First-principles data

BeSO$_4$ (I$\bar{4}$, No. 82); r²SCAN; energy of formation: -1.98 eV/atom; vs experimental value: formation enthalpy -1205.2 kJ/mol (298 K)
AlFe (P4/mmm, No. 123); r²SCAN; volume: 12.6 Å³/atom; vs experimental value: AlFe (Pm-3m): volume 12.32 Å³/atom (diffraction)